{"compound": "Hf2GeN4", "space_group": "Pnma", "method": "HSE06 hybrid DFT", "atomic volume [Å³ per atom]": 12.5}
{"compound": "ZrMgSe3", "space_group": "P2_1/m", "method": "r2SCAN+rVV10", "atomic volume [Å³ per atom]": 23.6}
{"compound": "SnFe2Ge", "space_group": "P3m1", "method": "r2SCAN meta-GGA", "atomic volume [Å³ per atom]": 19.1}
{"compound": "Zn3BN3", "space_group": "P3", "method": "r2SCAN meta-GGA", "atomic volume [Å³ per atom]": 12.1}
{"compound": "IrLi2TeSe5", "space_group": "P2_1/c", "method": "r2SCAN meta-GGA", "atomic volume [Å³ per atom]": 21.5}
{"compound": "BaGe2O4", "space_group": "R-3", "method": "r2SCAN meta-GGA", "atomic volume [Å³ per atom]": 19.1}
{"compound": "K3AsTeS3", "space_group": "Pnma", "method": "HSE06 hybrid DFT", "atomic volume [Å³ per atom]": 33.1}
{"compound": "InSi6", "space_group": "R3", "method": "r2SCAN meta-GGA", "atomic volume [Å³ per atom]": 23.0}
{"compound": "BaCr2TiO6", "space_group": "Cmcm", "method": "r2SCAN+U", "atomic volume [Å³ per atom]": 14.1}
{"compound": "Re3HSe4", "space_group": "Cmcm", "method": "r2SCAN+rVV10", "atomic volume [Å³ per atom]": 20.4}
{"compound": "MoCoSe4", "space_group": "Cm", "method": "r2SCAN+rVV10", "atomic volume [Å³ per atom]": 19.7}
{"compound": "MoO", "space_group": "C2/m", "method": "r2SCAN meta-GGA", "atomic volume [Å³ per atom]": 11.7}
{"compound": "PtCu2Si", "space_group": "P2_1/m", "method": "r2SCAN meta-GGA", "atomic volume [Å³ per atom]": 13.2}
{"compound": "RuCaBa2Sb3", "space_group": "P1", "method": "r2SCAN meta-GGA", "atomic volume [Å³ per atom]": 32.9}
{"compound": "In2CoY", "space_group": "P2/m", "method": "r2SCAN meta-GGA", "atomic volume [Å³ per atom]": 21.5}
{"compound": "Cr3Fe3Si2P", "space_group": "P-62m", "method": "r2SCAN meta-GGA", "atomic volume [Å³ per atom]": 12.0}
{"compound": "YLaSiS5", "space_group": "P2_1/c", "method": "r2SCAN+rVV10", "atomic volume [Å³ per atom]": 24.3}
{"compound": "GdSI", "space_group": "Pmmn", "method": "r2SCAN+rVV10", "atomic volume [Å³ per atom]": 34.9}
{"compound": "Cu6Y5LuGe6", "space_group": "P31m", "method": "r2SCAN+rVV10", "atomic volume [Å³ per atom]": 18.5}
{"compound": "MoEr2O5", "space_group": "C2/m", "method": "r2SCAN meta-GGA", "atomic volume [Å³ per atom]": 12.8}
{"compound": "zirconium(IV) fluoride", "space_group": "Cmcm", "method": "r2SCAN+rVV10", "atomic volume [Å³ per atom]": 13.3, "experiment": "ZrF4 (P42/m): volume 12.04 Å³/atom (293 K, diffraction)"}
{"compound": "CrSb2O7", "space_group": "C2/c", "method": "r2SCAN+U+rVV10", "atomic volume [Å³ per atom]": 10.8}
{"compound": "MoPdBa2Te4", "space_group": "P-1", "method": "r2SCAN meta-GGA", "atomic volume [Å³ per atom]": 34.6}
{"compound": "In3C5F5", "space_group": "P1", "method": "r2SCAN+rVV10", "atomic volume [Å³ per atom]": 14.2}